Computed values

[HSE06+D3] C2H6Cd (space group P21/c): average volume per atom = 10.8 Å³ per atom; vs expt.: volume 11.16 Å³/atom (150 K, diffraction)
[rev-vdW-DF2] MnRh3O8 (space group R-3m): average volume per atom = 11.4 Å³ per atom